First-principles data

| Formula | Space group | Case | Functional | Remark | Result | experiment |
|---|---|---|---|---|---|---|
| RuIrSi4 | R-3m | - | PET-OMat-S (machine-learned potential) | doubtful: it relaxed to a cell whose proportions differ from the given one's by over 8% | elastic constant C44 41.77 GPa | - |
| RuNiGe4 | R-3m | - | PET-OMat-S (machine-learned potential) | - | elastic constant C44 25.13 GPa | - |
| Cd6S4SeTe | P3m1 | - | PET-OMat-S (machine-learned potential) | - | elastic constant C44 13.70 GPa | - |
| hexagonal cadmium telluride | P6_3mc | - | r2SCAN+SOC | - | elastic constant C44 11.45 GPa; Poisson's ratio (Hill average) 0.347; longitudinal speed of sound in a polycrystal 3.204 km/s; transverse speed of sound in a polycrystal 1.550 km/s; elastic Debye temperature 158.1 K | CdTe (F-43m): Poisson's ratio 0.4; CdTe (sphalerite, F-43m): Debye temperature 158 K (best fit to thermal property data); CdTe (zincblende, F-43m): longitudinal speed of sound 3.4 km/s (300 K), transverse speed of sound 1.7 km/s (300 K) |
| Mg2CdZnTe4 | R3m | - | MACE-MPA-0 (machine-learned potential) | - | elastic constant C44 11.07 GPa; Poisson's ratio (Hill average) 0.337; longitudinal speed of sound in a polycrystal 3.473 km/s; transverse speed of sound in a polycrystal 1.724 km/s; elastic Debye temperature 178.0 K | - |
| wurtzite indium antimonide | P6_3mc | - | BLYP | doubtful | elastic constant C44 14.47 GPa; Poisson's ratio (Hill average) 0.256; Vickers hardness (empirical estimate) 2.543 GPa; longitudinal speed of sound in a polycrystal 3.211 km/s; transverse speed of sound in a polycrystal 1.840 km/s; elastic Debye temperature 178.7 K | InSb (F-43m): Poisson's ratio 0.298 (isotropic average of measured elastic constants), Knoop hardness 2.2 GPa, longitudinal speed of sound 3.8 km/s, transverse speed of sound 1.91 km/s (293 K), Debye temperature 207 K |
| CoIr2Si6 | P-3m1 | - | PET-OMat-S (machine-learned potential) | - | elastic constant C44 57.97 GPa; Poisson's ratio (Hill average) 0.381; longitudinal speed of sound in a polycrystal 5.492 km/s; transverse speed of sound in a polycrystal 2.412 km/s; elastic Debye temperature 330.9 K | - |
| wurtzite AlAs | P63mc | - | MACE-MPA-0 (machine-learned potential) | - | elastic constant C44 29.13 GPa; Poisson's ratio (Hill average) 0.323; Vickers hardness (empirical estimate) 5.205 GPa; longitudinal speed of sound in a polycrystal 6.046 km/s; transverse speed of sound in a polycrystal 3.095 km/s; elastic Debye temperature 360.3 K | AlAs (F-43m): Knoop hardness 5 GPa, longitudinal speed of sound 5.7 km/s (approximate, derived from GaAs/AlAs superlattice line frequencies with elastic model, along growth axis, Raman folded acoustic phonons), Debye temperature 416 K (single crystal); AlAs (zincblende, F-43m): Poisson's ratio 0.3 |
| BeHg3O4 | I-42m | - | PET-OMat-S (machine-learned potential) | - | elastic constant C44 13.93 GPa; Poisson's ratio (Hill average) 0.417; longitudinal speed of sound in a polycrystal 3.610 km/s; transverse speed of sound in a polycrystal 1.363 km/s; elastic Debye temperature 188.3 K | - |
| MnTaP2 | P-3m1 | - | MACE-MPA-0 (machine-learned potential) | - | elastic constant C44 159.2 GPa; Poisson's ratio (Hill average) 0.273; longitudinal speed of sound in a polycrystal 5.531 km/s; transverse speed of sound in a polycrystal 3.093 km/s; elastic Debye temperature 425.1 K | - |
| L12 TaRh3 | Pm-3m | - | GGA-PBE | - | elastic constant C44 188.8 GPa; Poisson's ratio (Hill average) 0.257; longitudinal speed of sound in a polycrystal 5.819 km/s; transverse speed of sound in a polycrystal 3.330 km/s; elastic Debye temperature 449.3 K | - |
| MoCrC2 | P6_3/mmc | - | PET-OMat-S (machine-learned potential) | - | elastic constant C44 280.1 GPa; Poisson's ratio (Hill average) 0.222; longitudinal speed of sound in a polycrystal 9.358 km/s; transverse speed of sound in a polycrystal 5.597 km/s; elastic Debye temperature 874.2 K | - |
| ordered Ba0.5Ca0.5Si2 | P-3m1 | - | PET-OMat-S (machine-learned potential) | - | elastic constant C44 45.17 GPa | - |
| ordered YIn0.5Ga2.5 | I4/mmm | with the lattice vectors of Y2Al5In | GGA-PBE | - | elastic constant C44 31.67 GPa; Poisson's ratio (Hill average) 0.290; longitudinal speed of sound in a polycrystal 4.138 km/s; transverse speed of sound in a polycrystal 2.250 km/s; elastic Debye temperature 274.1 K | - |
| Ta2CrC3 | P-3m1 | - | PET-OMat-S (machine-learned potential) | - | elastic constant C44 197.4 GPa; Poisson's ratio (Hill average) 0.227; longitudinal speed of sound in a polycrystal 6.354 km/s; transverse speed of sound in a polycrystal 3.775 km/s; elastic Debye temperature 569.5 K | - |
| L21 TaFe2Al | - | - | r²SCAN | - | elastic constant C44 162.4 GPa; Poisson's ratio (Hill average) 0.226; longitudinal speed of sound in a polycrystal 6.577 km/s; transverse speed of sound in a polycrystal 3.914 km/s; elastic Debye temperature 554.2 K | - |
| Mn2Au3Ni3 | P-4m2 | - | MACE-MPA-0 (machine-learned potential) | - | elastic constant C44 70.87 GPa; Poisson's ratio (Hill average) 0.342; longitudinal speed of sound in a polycrystal 4.155 km/s; transverse speed of sound in a polycrystal 2.038 km/s; elastic Debye temperature 279.8 K | - |
| NbRu3O8 | R-3 | - | GFN1-xTB (tight binding) | - | elastic constant C44 44.09 GPa | - |
| In3P2As | P3m1 | - | MACE-MPA-0 (machine-learned potential) | - | elastic constant C44 22.01 GPa; Poisson's ratio (Hill average) 0.322; Vickers hardness (empirical estimate) 3.850 GPa; longitudinal speed of sound in a polycrystal 4.487 km/s; transverse speed of sound in a polycrystal 2.300 km/s; elastic Debye temperature 253.7 K | - |
| ordered ZnTe0.75Se0.25 | P-43m | - | LDA | - | elastic constant C44 35.89 GPa; Poisson's ratio (Hill average) 0.302; longitudinal speed of sound in a polycrystal 4.004 km/s; transverse speed of sound in a polycrystal 2.134 km/s; elastic Debye temperature 240.5 K | - |
| TiMoRu2 | P4/mmm | - | MACE-MPA-0 (machine-learned potential) | - | elastic constant C44 107.8 GPa | - |
| ordered ZnS0.5Se0.5 | P-4m2 | - | PET-OMat-S+D3(BJ) (machine-learned potential) | - | elastic constant C44 42.27 GPa; Poisson's ratio (Hill average) 0.307; longitudinal speed of sound in a polycrystal 4.807 km/s; transverse speed of sound in a polycrystal 2.534 km/s; elastic Debye temperature 305.7 K | - |
| Mn3Zn2Ga | P4/mmm | - | PET-OMat-S (machine-learned potential) | - | elastic constant C44 89.30 GPa | - |
| TiAlO3 | R3c | - | MACE-MPA-0 (machine-learned potential) | - | elastic constant C44 74.80 GPa; highest zone-centre vibration of the computed cell 678.2 cm⁻¹; Poisson's ratio (Hill average) 0.319; longitudinal speed of sound in a polycrystal 8.488 km/s; transverse speed of sound in a polycrystal 4.375 km/s; elastic Debye temperature 685.8 K | - |
| K2CdZnBi2 | P-6m2 | - | r²SCAN | doubtful | elastic constant C44 9.54 GPa; Poisson's ratio (Hill average) 0.236; longitudinal speed of sound in a polycrystal 2.737 km/s; transverse speed of sound in a polycrystal 1.609 km/s; elastic Debye temperature 161.3 K | - |
| Mg3STe2 | P-3m1 | - | MACE-MPA-0 (machine-learned potential) | - | elastic constant C44 29.38 GPa | - |
| MgCd2Zn2Te5 | R3m | - | MACE-MPA-0 (machine-learned potential) | - | elastic constant C44 12.01 GPa | - |
| strontium magnesium niobate | P-3m1 | - | SevenNet-l3i5 (machine-learned potential) | - | elastic constant C44 58.27 GPa; Poisson's ratio (Hill average) 0.291; longitudinal speed of sound in a polycrystal 6.551 km/s; transverse speed of sound in a polycrystal 3.558 km/s; elastic Debye temperature 498.0 K | - |
| Mo | Im-3m | - | r²SCAN | - | elastic constant C44 103.5 GPa; Poisson's ratio (Hill average) 0.303; longitudinal speed of sound in a polycrystal 6.577 km/s; transverse speed of sound in a polycrystal 3.496 km/s; elastic Debye temperature 464.4 K | C44 110 GPa (single crystal, 293 K, ultrasonic), Poisson's ratio 0.32, longitudinal speed of sound 6475 m/s (293 K), transverse speed of sound 3505 m/s (293 K), Debye temperature 460 K (bcc) |
| Y2AgCuCl8 | P-4 | - | SevenNet-l3i5 (machine-learned potential) | - | elastic constant C44 4.52 GPa | - |
| Sr2NbSnO6 | P4/mmm | - | MACE-MPA-0 (machine-learned potential) | - | elastic constant C44 54.71 GPa | - |
| TiSi2C3 | P3m1 | - | PET-OMat-S (machine-learned potential) | - | elastic constant C44 27.61 GPa; Poisson's ratio (Hill average) 0.322 | - |